In5AgMg4(110) in P4/mmm, 4.5 Å thick layer by HSE03 (remark: doubtful: it includes the strain energy of another functional's geometry) -> surface energy 0.62 J/m2
Rh6Sc2B in Fm-3m by PBEsol+DMFT -> calculated bandgap energy 0.00 eV
Zn2BaSb2 in I4/mmm by HISS -> density of electronic states g(E) within roughly 0.4 eV on either side of the Fermi level 0.066 states/eV per atom
YMn4Si2 in Cmmm, neutral Y interstitial, 28-atom cell, from the pure elements by r²SCAN (remark: doubtful: a missing or small moment may come from starting with too little spin, or none) -> formation energy 7.14 eV
Mo2WNb3, thin (010)-oriented layer, t_film ≈ 8 Å, surface ∥ parent {100}_tet by SOGGA -> density of electronic states g(E) within roughly 0.2 eV on either side of the Fermi level 1.048 states/eV per atom
Pd2Cu2Sn in C2/m by MACE-MPA-0 (machine-learned potential) -> cell volume per atom 15.2 Å3/atom
Zr6PtPd in Pm-3, neutral Pd-on-Zr antisite, 32-atom cell, from the pure elements by HSE (remark: doubtful: it includes the strain energy of another functional's geometry) -> formation energy -1.05 eV
Sb6S2Se3Te4 in P1, neutral Sb-on-S antisite defect (site 1 of 2), 30-site supercell, all Δμ = 0 relative to the elemental phases by PET-OMat-S+D3(BJ) (machine-learned potential) -> formation energy 1.18 eV
PuOF in P4/nmm by PBEsol+U -> magnetic moment per atom 1.67 Bohr magnetons per atom
Ca2Co5Ge4 in C2/m by GGA-PBEsol -> mean bond length at the Ca site for 11-fold coordination 3.127 Å
Ga3AlNAs3 in Pmm2, Ti substituting for Ga (site 3 of 3), 1 in 12 by r2SCAN+D3(BJ) -> total spin moment ms of the cell 1 Bohr magnetons, maximum atom-resolved spin moment 0.616 Bohr magnetons
B5P2AsSb2(11-20) in R3m, 3.4 Å thick layer by HSE (remark: doubtful: it includes the strain energy of another functional's geometry) -> surface energy 0.94 J/m2
Al2Mo2Ti in P4/mbm, neutral missing Al atom, 30-site supercell, all Δμ = 0 relative to the elemental phases by r²SCAN -> formation energy 3.21 eV
Cu2GaAl3 in P-4m2, Au substituting for Cu, 1 in 8 by HSE -> density of electronic states g(E) within roughly 0.4 eV on either side of the Fermi level 0.247 states/eV per atom
Hf2Zr2S5Te3 in Pm, sheet, 2 layers by rev-vdW-DF2 -> density of electronic states g(E) within roughly 0.2 eV on either side of the Fermi level 0.111 states/eV per atom
BiCu6O8 in Fm-3m by HSE12 -> density of electronic states g(E) within roughly 0.4 eV on either side of the Fermi level 0.386 states/eV per atom
Cs2TeCl4I2 in I4/m, neutral Te-on-I antisite, 36-atom cell by r2SCAN+rVV10 -> total spin moment ms of the cell 1 Bohr magnetons, maximum atom-resolved spin moment 0.565 Bohr magnetons
Ni2TiZrGe2 in R3m by r²SCAN -> a-axis length 4.055 Å, length of lattice vector c 19.95 Å, volumetric mass density 7.043 g/cc, mean NN distance 2.431 Å, shortest interatomic contact 2.389 Å
CrMo3Hf2 in R-3m by LDA -> density of electronic states g(E) within roughly 0.4 eV on either side of the Fermi level 0.669 states/eV per atom
InMoO4(010) in Cmmm, 10.2 Å thick layer by HSE (remark: doubtful: the run may have ended in a false, metastable or unconverged electronic or spin state) -> calculated bandgap energy 0.00 eV
GaSc3 in Pm-3m, neutral interstitial C, 32-atom simulation cell by GGA-PBEsol -> density of electronic states g(E) within roughly 0.4 eV on either side of the Fermi level 1.164 states/eV per atom
Ni7Co in P-6m2, neutral missing Ni atom (site 2 of 3), supercell of 24 atoms, under nickel-rich conditions by r²SCAN -> formation energy 1.35 eV
AlAu in P-31m, Sn at the Al position, site fraction 1/18 by r²SCAN -> density of electronic states g(E) within roughly 0.4 eV on either side of the Fermi level 0.192 states/eV per atom
NiC2N2S2 in C2/m by PBEsol+SOC -> maximum atom-resolved spin moment 1.289 Bohr magnetons, maximum absolute m_orb over all atomic sites 0.102 Bohr magnetons [experiment: ordered moment 1.75 μB (for Ni, 1.5 K, neutron powder diffraction)]
ZrHfCS in R3m by r2SCAN+rVV10 -> density of electronic states g(E) within roughly 0.2 eV on either side of the Fermi level 0.094 states/eV per atom
Ir2YP2(100) in P4/nmm, 8.2 Å thick layer by GGA-PBEsol -> electron work function 4.29 eV
NbSe2ICl in P-1, neutral missing Se atom (site 2 of 2), 30-atom simulation cell by r2SCAN+D3(BJ) -> greatest distance moved by any host atom 0.981 Å
Pt2SrAs2(001) in P21/c, 13.3 Å thick layer by mBEEF (remark: doubtful: it includes the strain energy of another functional's geometry) -> surface energy 0.65 J/m2
Zn2La3Sr in P4/mmm, Al at the Zn position, site fraction 1/8 by GGA-PBEsol -> density of electronic states g(E) within roughly 0.4 eV on either side of the Fermi level 1.136 states/eV per atom
InSiO3 in P-31m by HISS -> calculated lowest direct band-gap energy E_dir 5.152 eV, harmonic mean of the directional hole effective masses 0.607 m0
Zn4Mg2S5N in Cm, near pair by r2SCAN+D3(BJ) -> binding energy Eb of the defect pair (negative for attraction) -0.003 eV
FeSbO4 in Cmmm by HSE -> calculated bandgap energy 2.40 eV